Experimentally, unstrained Sb2SeTe2 (rhombohedral tetradymite-type, R-3m) has a highest zone-centre phonon of 168 cm⁻¹ (300 K, polarised micro-Raman). According to PBE+D3(BJ), tetradymite-type Sb2SeTe2 (+3% uniaxial strain along [11-20], other dimensions held) (remark: without LO-TO splitting) has a highest phonon wavenumber at q = 0 (without LO–TO splitting) of 175 cm⁻¹.
According to PBEsol, GeSc2SeTe3 (Imm2, No. 44) has a volume of 26.6 Å3/atom.
According to WC, NaCuH2Te2 (Pccm) has a softest optical mode frequency at q = 0 (negative if unstable) of -25.97 cm⁻¹.
According to r2SCAN, HgMg3S2Se2 (P3m1) (-2% biaxial strain in the (11-20) plane) has a cell length a of 4.117 Å, a lattice constant c of 13.23 Å, a crystal density of 4.152 g/cm3, an average nearest-neighbour interatomic distance of 2.483 Å, a shortest Hg–X distance (X in the first shell) of 2.550 Å and a largest Hg–ligand distance in the first coordination shell of 2.653 Å.
According to revPBE, YScInN3 (P3m1, No. 156) has an electron effective mass m* of 0.46 mₑ.
According to PET-OMAD-S (machine-learned potential), BaLaAl8 (Cmmm) has a K0 of 57 GPa.
At the r2SCAN level, BaSrZr2O6 (Amm2, No. 38) (-2.4% uniaxial strain along [001]) shows an electron effective mass m* of 0.50 mₑ.
According to WC, La2Pd3IrPb4 (P4mm, No. 99) has a mean density of states in a window of roughly ±0.2 eV centred on EF of 0.687 states/eV per atom.
At the optB88-vdW level, V2NiSi6 (Immm, No. 71) shows a formation enthalpy of -0.13 eV atom⁻¹.
According to PBEsol, a two-dimensional structure of NiCl2 has a cell length a of 3.415 Å, an average nearest-neighbour interatomic distance of 2.357 Å, a thickness excluding van der Waals radii of 2.581 Å, a shortest Ni–X distance (X in the first shell) of 2.357 Å and a largest Ni–ligand distance in the first coordination shell of 2.357 Å.
At the HSE03 level, SrCaTi2O6 (Cmmm, No. 65) (-1% biaxial strain in the (001) plane) shows a theoretical Eg^dir of 3.431 eV.
In the lab, InTe (tetragonal, I4/mcm) shows an electron mass of 0.09 m_e. According to r²SCAN+rVV10+SOC, InTe (P63/mmc, No. 194) has an electron effective mass m* of 0.28 mₑ.
At the HSE06@PBE level, Cd4Zn2S3Se3 (P3m1) (+1.5% shear strain between [11-20] and [0001]) shows a theoretical VBM–CBM gap of 1.62 eV.
At the PBEsol+U level, KBiTi2O6 (Pmm2, No. 25) shows an electron effective mass m* of 1.32 mₑ.
As measured, HfO2 (phase not stated) at ambient pressure has a band gap of 6.0 eV. At the LAK level, polar orthorhombic HfO2 (Pca21, No. 29) (at 8 GPa) shows a theoretical VBM–CBM gap of 5.12 eV.
Experiment gives unstrained AlAs (zinc blende, F-43m) a highest zone-centre phonon of 363 cm⁻¹ (Raman). According to PBE+D3(BJ), zinc blende AlAs (+4.5% uniaxial strain along [001], other dimensions held) (remark: without LO-TO splitting) has a highest phonon wavenumber at q = 0 (without LO–TO splitting) of 343 cm⁻¹.